Computed values

We ran GFN1-xTB (tight binding) on SnSi7C8 in R3m and found that its calculated lowest direct band-gap energy E_dir is 2.511 eV.
When rhombohedral GeSe is calculated with r²SCAN+rVV10, the calculated lowest direct band-gap energy E_dir is 0.487 eV. Experiment gives GeSe (orthorhombic layered, Pnma) a smallest direct gap of 1.21 eV (300 K, photoreflectance).